Computed values

monoclinic Ga2Se3 was studied in r2SCANh, where its calculated minimum direct energy gap equals 2.21 eV, its calculated Eg^SOC equals 2.16 eV, its D_calc equals 4.98 g/cc and its E_hull (compound itself excluded from the hull) equals -22 meV per atom. In experiments on Ga2Se3 (Cc), the band gap is 1.98 eV (β, 300 K, electrical) and the band gap is 1.96 eV (β, 300 K, indirect, electroabsorption).

LaOSe (space group Cmce) was studied in r2SCAN, where its formation enthalpy equals -2.84 eV/atom.

Within r2SCAN, the Ba3Al6Si2O16 (-111) surface (space group P1) is found to have a specific surface energy of 1.28 J m⁻².

Within r2SCAN, the YTa2O6 (110) surface (space group Pmc2_1) is found to have a work function Φ of 3.24 eV.

CuScTe2 (space group P3m1) was studied in r2SCAN, where its volume per atom equals 26.0 Å3/atom.

CuCd2Se2I (space group P3m1) was studied in HSE06, where its calculated minimum direct energy gap equals 1.37 eV.

Ag2NiGeO4 (space group P2/m) (temperature: 300) was studied in Boltzmann equation in r2SCAN+U (remark: without scattering by spins), where its κl,avg at room temperature from r²SCAN+U equals 20.1 W m-1 K-1, its smallest principal value of the lattice thermal conductivity tensor at room temperature from the Boltzmann transport equation with r²SCAN+U equals 14.27 W m-1 K-1 and its lattice thermal conductivity anisotropy κ_max/κ_min at room temperature (r2SCAN+U, BTE) equals 1.96.

AlOF (space group Cmmm) was studied in TASK, where its calculated VBM–CBM gap equals 8.18 eV.

Mn2HF3 (space group P4_2/m) was studied in r2SCAN, where its bulk modulus B0 equals 78 GPa.

Within r2SCAN+U, Li2CuTiO4 (space group C2/m) is found to have a D_calc of 4.02 g/cc and an E_hull (compound itself excluded from the hull) of 65 meV per atom.

Zn2Ge3O8 (space group P4_332) was studied in r2SCAN, where its phonon thermal conductivity κph in the direction where it is highest, from the Boltzmann equation with r2SCAN at room temperature equals 10.97 W m-1 K-1 and its r2SCAN lattice thermal conductivity to linear CTE ratio κL/α at room temperature equals 2.08 MW/m.

CaGdTiMoO6 (space group P2_1) was studied in r2SCAN+U (remark: the magnetic order is undecided), where its largest site-resolved magnetic moment equals 6.83 μ_B, its magnetic polarization J equals 0.00 T and its energy change from FM to the most stable non-FM ordering equals -62 meV per magnetic atom.

Within Meep, on r2SCAN with the gap of HSE06, ordered Zr0.5Ti0.5O2 (space group P2/c) is found to have an extinction ratio of the wire grid at 193 nm of 40.6 dB and a wire-grid polarizer transmittance at 193 nm of 19 %.

The (31-1) surface of Hg2Ni3O8 (space group C2/m) (no spin) was studied in r2SCAN+U, where its specific surface energy equals 1.14 J m⁻².

Within Boltzmann equation in PET-MAD, on a structure that the potential relaxed and DFT didn't, KPt2S3 (space group R-3m) (temperature: 300) is found to have an average lattice thermal conductivity at room temperature from the Boltzmann transport equation with a machine-learned potential of 2.92 W m-1 K-1, a largest principal value of the lattice thermal conductivity tensor at room temperature (machine learning interatomic potential, phonon BTE) of 4.05 W m-1 K-1, a MLIP-BTE phonon thermal conductivity at room temperature, minimised over all directions of 0.65 W m-1 K-1, a MLIP-based Boltzmann-transport lattice thermal conductivity anisotropy (highest/lowest direction) at room temperature of 6.21, an average lattice thermal conductivity without isotope scattering at room temperature from the Boltzmann transport equation with a machine-learned interatomic potential of 2.94 W m-1 K-1 and an avg. phonon linewidth/frequency (300 K, BTE, ML potential) of 1.64 %.

Tl2AgBrCl2 (space group Pnma) was studied in Meep, on r2SCAN with the gap of HSE06, where its extinction ratio of the wire grid at 193 nm equals 36.1 dB and its wire-grid polarizer transmittance at 193 nm equals 25 %.

Within HSE06, Cs2TlCdGaTe4 (space group P2_12_12_1) is found to have a volume per atom of 41.5 Å3/atom.

Within r2SCAN, Rb5SnP3 (space group Pnma) (temperature: 300) is found to have a c-axis κ_lat at room temperature from first-principles Boltzmann transport (r²SCAN) of 0.38 W m-1 K-1.

Cs2MgTe2 (space group Ibam) was studied in r2SCAN+rVV10, where its bulk modulus B0 equals 17 GPa.

Within HSE06, Pt2GeP2S (space group Pc) is found to have a calculated VBM–CBM gap of 1.43 eV.

ordered CsIn0.5Ga0.5Te2 (space group C2/c) (temperature: 300) was studied in Boltzmann equation in PET-MAD, on a structure that the potential relaxed and DFT didn't, where its average lattice thermal conductivity at room temperature from the Boltzmann transport equation with a machine-learned potential equals 0.25 W m-1 K-1, its largest principal value of the lattice thermal conductivity tensor at room temperature (machine learning interatomic potential, phonon BTE) equals 0.29 W m-1 K-1, its MLIP-BTE phonon thermal conductivity at room temperature, minimised over all directions equals 0.17 W m-1 K-1, its MLIP-based Boltzmann-transport lattice thermal conductivity anisotropy (highest/lowest direction) at room temperature equals 1.71, its average lattice thermal conductivity without isotope scattering at room temperature from the Boltzmann transport equation with a machine-learned interatomic potential equals 0.25 W m-1 K-1 and its avg. phonon linewidth/frequency (300 K, BTE, ML potential) equals 5.64 %.

Within r2SCAN, AgPd2Al5O10H2 (space group R-3m) is found to have a width of the hyperbolic energy window of 0.71 eV, a chroma of 1, a CIELAB L* of 44, a CIE a* of 0.00, a CIE b* of 0.0 and a lowest principal plasma energy of 0.02 eV.

Within r2SCAN+U, Ho13Cr5Sb6O42 (space group C2/m) (remark: 4f moments left out; the magnetic order is undecided) is found to have a net magnetization of 0.23 μB/atom.

Within r2SCAN+rVV10, the MoS2 (0001) surface (space group P6_3/mmc) is found to have an ionisation energy of 5.71 eV. Experimentally, MoS2 (2H monolayer, P63/mmc) has an ionisation energy of 6.02 eV (monolayer, UPS).

FeOF (space group Pmn21) was studied in r2SCAN+U, where its bulk modulus B0 equals 153 GPa.

Li3Al (space group Pm-3m) was studied in r2SCAN, where its formation enthalpy equals -0.03 eV/atom.

MgAuSb (space group I-4c2) was studied in r2SCAN+rVV10, where its D_calc equals 8.71 g/cc, its E_hull (compound itself excluded from the hull) equals 119 meV per atom, its cohesive energy Ec equals 3.15 eV/atom and its electronic density of states at the Fermi level N(EF) equals 0.04 per eV per atom.

Within HSE06, NO2F (space group Cmcm) is found to have a calculated minimum direct energy gap of 6.72 eV.

Within r2SCAN, RbK3Ta4O12 (space group Im-3m) is found to have a D_calc of 7.23 g/cc, an E_hull (compound itself excluded from the hull) of 7 meV per atom and a cohesive energy Ec of 6.36 eV/atom.

Within PBEsol with the coupling to phonons, LaBi2 (space group C2/m) is found to have a γ of 4.23 mJ/(mol K²).

Sc4PdAu5 (space group P4/mmm) was studied in r2SCAN, for the best-conducting or the mean polarisation (remark: above a zero of ε1 at 1.55 eV that is too damped to count), where its energy of the first plasmon for the polarisation of highest conductivity or averaged over polarisations equals 11.58 eV.

eulytite (Bi4Si3O12) was studied in MPB, on r2SCAN+rVV10 with the gap of HSE06, where its shortest wavelength with anomalous dispersion in a waveguide equals 632 nm.